Simulation summary

Q: What does r2SCAN meta-GGA give for Co3CrN4 [I-42m]?
A: The volume is 10.0 Å³/atom.

Task: estimate the r2SCAN+rVV10 result for CoLa6Cl11 [P4_2/n].
Answer: volume 25.6 Å³/atom

Q: What does r2SCAN meta-GGA give for Ag3Sr2Ge [Pmm2]?
A: The volume is 25.9 Å³/atom.

Measurements on (C10H6)(C8H4N2) (P-1) find a volume of 11.28 Å³/atom (120 K, diffraction).
Q: What does r2SCAN+rVV10 give for (C10H6)(C8H4N2) [P-1]?
A: The volume is 10.6 Å³/atom.

Task: estimate the r2SCAN meta-GGA result for Y2Si9B36C [Cm].
Answer: volume 10.1 Å³/atom

Q: What does r2SCAN meta-GGA give for Hf2CN [P4/mmm]?
A: The volume is 12.0 Å³/atom.

Task: estimate the r2SCAN+rVV10 result for CuRb3Cl4 [Pmn2_1].
Answer: volume 35.5 Å³/atom

Task: estimate the r2SCAN+rVV10 result for ScBaKCl6 [P-31c].
Answer: volume 30.9 Å³/atom

Q: What does r2SCAN+rVV10 give for LiTlIn2I4 [P2/m]?
A: The volume is 38.0 Å³/atom.

Task: estimate the r2SCAN meta-GGA result for RbKGa3 [I4/mmm].
Answer: volume 28.5 Å³/atom

Q: What does r2SCAN meta-GGA give for PdPt2Cu5 [I4/mmm]?
A: The volume is 12.9 Å³/atom.

Task: estimate the r2SCAN meta-GGA result for AlCa3P3 [Cmce].
Answer: volume 23.4 Å³/atom